Computed values

Q: What does HSEsol give for monoclinic aluminum sulfide (Cc) (spin-unpolarized)?
A: The calculated direct gap Eg^dir is 3.43 eV and the ρ is 2.36 g/cc.
Measurements on Al2S3 (wurtzite, P63mc) find a density of 2.55 g/cm³. Measurements on Al2S3 (α, P61) find a band gap of 4.1 eV (300 K).

Task: estimate the r2SCAN result for NdRh3B2 (P6/mmm).
Answer: B0 216 GPa

Task: estimate the r2SCAN result for Ni4FeS4 (I-42m).
Answer: B0 95 GPa

Q: What does r2SCAN+rVV10 give for the (100) surface plane of cubic Ag3TaSe4 (silver tantalum selenide) (P-43m)?
A: The specific surface energy is 0.41 J m⁻².

Task: estimate the HSE06 result for CsZnTiOF5 (Imma).
Answer: E_f -3.06 eV/atom

Task: estimate the r2SCAN result for trigonal Sn2Sb2Se5 (P-3m1).
Answer: ρ 5.80 g/cc, ΔE vs. competing phases 36 meV per atom and atomisation energy per atom 3.02 eV/atom

Q: What does r2SCAN+rVV10 give for tetragonal Sc4TiN5 (scandium titanium nitride) (I4/mmm)?
A: The polarization contrast in reflectance at 633 nm is 2 points.

Q: What does HSE06 give for RbLa2CuS4 (Cmcm) (temperature: 300)?
A: The lattice thermal conductivity along the most conductive direction at 300 K from the Boltzmann transport equation with HSE06 is 2.16 W/(m K), the orientation-averaged phonon thermal conductivity at 300 K excluding phonon-isotope scattering (BTE with the HSE06 hybrid functional) is 1.69 W/(m K), the relative weight of the four-phonon channel in the scattering of phonons that carry heat, from HSE06-based Boltzmann transport at 300 K is 16.2 %, the phonon mean-free-path at a normalised accumulated thermal conductivity of 0.5 at 300 K (Peierls–Boltzmann equation, HSE06) is 27.9 nm, the BTE-calculated a-axis lattice thermal conductivity κL at T = 300 K at the HSE06 level is 2.16 W/(m K) and the lattice thermal conductivity κb at 300 K from HSE06 BTE calculations is 1.39 W/(m K).

Task: estimate the r2SCAN+rVV10 result for rock-salt KCl (Fm-3m).
Answer: B0 21 GPa
In experiments on it, the bulk modulus is 17.4 GPa (rocksalt, 293 K).

Task: estimate the HSE06 result for monoclinic SnV3O9 (tin vanadium oxide) (Cc) (remark: without scattering by spins).
Answer: BTE-calculated a-axis lattice thermal conductivity κL at T = 300 K at the HSE06 level 1.27 W/(m K), lattice thermal conductivity κb at 300 K from HSE06 BTE calculations 1.17 W/(m K), HSE06 κph(300 K) along the crystallographic c axis from the Peierls–Boltzmann equation 1.16 W/(m K), orientation-averaged phonon thermal conductivity at 300 K excluding phonon-isotope scattering (BTE with the HSE06 hybrid functional) 1.24 W/(m K) and lattice thermal conductivity along the most conductive direction at 300 K from the Boltzmann transport equation with HSE06 1.40 W/(m K)

Task: estimate the r2SCAN result for Bi2O2(BO3) (Cmc21).
Answer: B0 84 GPa

Task: estimate the Boltzmann equation in r2SCAN+U result for Cu2NiSiO5 (C2/c) (temperature: 300, grain: 20).
Answer: average frequency-normalised phonon broadening at 300 K from r2SCAN+U Boltzmann transport calculations 3.26 % and κC/(κP + κC) at T = 300 K (r2SCAN+U phonon BTE) 16.17 %

Task: estimate the r2SCAN+U result for triclinic CuFe2Nb3O12 (copper iron niobium oxide) (P-1).
Answer: cell volume per atom 13.3 Å3/atom

Task: estimate the Boltzmann equation in r2SCAN+U result for monoclinic AlMoO3 (aluminum molybdenum oxide) (P2_1/c).
Answer: off-diagonal share of the phonon thermal conductivity at 300 K (Hubbard-corrected r2SCAN) 3.08 % and mean phonon Γ/ω (r2SCAN+U, 300 K) 1.1 %

Task: estimate the r2SCAN result for the (111) surface of NdNiSi2 (Cmcm) (no spin).
Answer: specific surface energy 1.48 J m⁻²

Q: What does r2SCAN give for orthorhombic ordered Mg0.8Zn0.2Se (Cmc2_1) (temperature: 300)?
A: The maximum directional lattice thermal conductivity at 300 K from the Boltzmann transport equation with r2SCAN is 14.00 W/(m K), the direction-averaged phonon thermal conductivity of the isotopically pure crystal at 300 K from the Boltzmann transport equation with r2SCAN is 12.72 W/(m K), the relative weight of four-phonon processes in the scattering of heat-conducting phonons at 300 K (r2SCAN Boltzmann transport) is 14.3 %, the phonon mean-free-path at a normalised accumulated thermal conductivity of 0.5 at 300 K (Peierls–Boltzmann equation, r²SCAN) is 125.4 nm, the lattice contribution to the thermal conductivity along a at 300 K (Boltzmann transport, r2SCAN functional) is 10.33 W/(m K) and the r2SCAN lattice thermal conductivity κL in the b direction at 300 K from the phonon Boltzmann equation is 11.86 W/(m K).

Task: estimate the r2SCAN result for the (114) surface plane of tetragonal ErNi2P2 (erbium nickel phosphide) (I4/mmm) (spin-unpolarized).
Answer: specific surface energy 1.33 J m⁻²

Task: estimate the r2SCAN result for orthorhombic intermetallic CaNiIn4 (Cmcm).
Answer: lowest plasma frequency ωp along any direction 4.04 eV, intraband plasma frequency maximised over crystal directions 5.93 eV, plasma energy along the a direction 5.93 eV, plasma frequency along the b axis 4.04 eV, unscreened plasma frequency along c 5.00 eV and RMS Fermi velocity vF,rms 8.12 10⁵ m/s

Q: What does r2SCAN+rVV10 give for orthorhombic InGaAsP (I2_12_12_1)?
A: The modulus of rigidity is 40 GPa and the tensile modulus is 102 GPa.

Task: estimate the r2SCAN result for cubic Y3Sb5O12 (I-43m).
Answer: calculated band gap Eg 3.61 eV

Task: estimate the r2SCANh result for cubic Sc3Ga5O12 (scandium gallium oxide) (Ia-3d).
Answer: εs 20.2

Q: What does derived from Eliashberg theory (on r2SCAN's linear response, with PBEsol's spin-orbit correction) give for cubic intermetallic LaAu4Sn12 (Im-3)?
A: The Jd (clean limit) is 0.46 MA/cm².

Q: What does HSE06 give for orthorhombic BaY2NiO5 (barium yttrium nickel oxide) (Immm)?
A: The calculated direct gap Eg^dir is 3.85 eV.
When BaY2NiO5 (Immm) is measured, the band gap is 2.3 eV (photoemission and inverse photoemission).

Q: What does r2SCAN give for austenitic Ni2FeGa?
A: The magnetic moment is 0.94 μB per atom.
When Ni2FeGa (orthorhombic martensite) is measured, the saturation moment per atom is 0.792 μB (5 K).